DFT results

vdW-DF2 predicts that Ca₄GeSnTe₆ (C2/m) has an energy of formation of -1.22 eV/atom.
r²SCAN+rVV10 predicts that a (110) slab of Ag₂AlTi (P4/mmm) (film 8.4 angstroms in thickness) has a density of states within about 0.2 eV of the Fermi level of 0.610 states/eV per atom, a spin polarisation near the Fermi level of 31.04 % and a largest spin moment on one atom of 1.505 μB.
PET-OMat-S (machine-learned potential) gives a (100) slab of CuPt₅ (C2/m) (film 11.6 angstroms in thickness) a surface energy of 1.80 J/m2.
r²SCAN predicts that KAgSe (P4/nmm) has a lattice constant a of 4.508 Å and a lattice constant c of 7.693 Å. In experiments on it, a = 4.52, c = 7.59 Å.
r²SCAN+SOC gives a neutral Ta-on-W antisite defect (next to 8 Ta) in Ta₇W₅ (Cmmm) (24-atom simulation cell) a density of states within about 0.4 eV of the Fermi level of 0.858 states/eV per atom.
N12 predicts that F₂MnO₈P₂V (P1̄) has a calculated widest gap near the Fermi level of 0.316 eV and a calculated gap between filled and empty levels of 0.316 eV.
r²SCAN+rVV10 gives a neutral Co vacancy in Sc2CoGa (Fm-3m) (32-atom cell, from the pure elements) (remark: not the ground state) a defect formation energy of 0.98 eV.
HSE06 gives a neutral missing F atom in BiF₂O₂Y (P4̄m2) (24-atom simulation cell) a mean outward shift of the defect site's first shell of neighbours of -0.056 Å and a largest shift of a host atom of 0.294 Å.
r²SCAN+rVV10 gives a (010) slab of AsCsPb (R3m) (film 10.9 angstroms in thickness) an electron affinity of 2.47 eV.
r²SCAN gives a neutral Al-on-Ba antisite defect in AlAu₂BaGa (I4̄m2) (25-atom simulation cell) a density of states within about 0.4 eV of the Fermi level of 0.433 states/eV per atom.
r²SCAN gives Ga₃GeMn₈ (Amm2) (remark: doubtful: the average over energy may be far from the value at the Fermi level itself, and can even change the other way) a density of states within about 0.4 eV of the Fermi level of 0.661 states/eV per atom.
r²SCAN predicts that a (101̄0) slab of KRhTe₂ (P3̄m1) (film 7.1 angstroms in thickness) has a work function of 4.22 eV.
HSE06 gives Cl₈F₄KRb₃ (I4/mmm) (remark: doubtful) a hole mass (harmonic mean over directions) of 2.516 m_e.
HISS predicts that AgP3O8 (C2/m) (remark: doubtful) has a hole mass (harmonic mean over directions) of 5.178 m_e.
SevenNet-l3i5+D3(BJ) (machine-learned potential) predicts that a neutral Rb self-interstitial in AgNaRbSb (P2₁/m) (32-atom cell, chemical potentials of the pure elements) has a defect formation energy of 0.44 eV.
r²SCAN gives a (110) slab of Cu₂InZr (Fm3̄m) (film 6.7 angstroms in thickness) a density of states within about 0.2 eV of the Fermi level of 0.621 states/eV per atom.